DFT results

Calculations on AlB2N3 (space group P3m1) (at 10 GPa) with PET-OMat-S (machine-learned potential) yield a mean atomic volume of 7.2 Å³ per atom. With GFN1-xTB (tight binding), we obtain for 3C-silicon carbide (biaxially strained by +1% in the (111) plane) a mean atomic volume of 11.5 Å³ per atom. As measured, unstrained SiC (F-43m) has a volume of 10.35 Å³/atom (diffraction).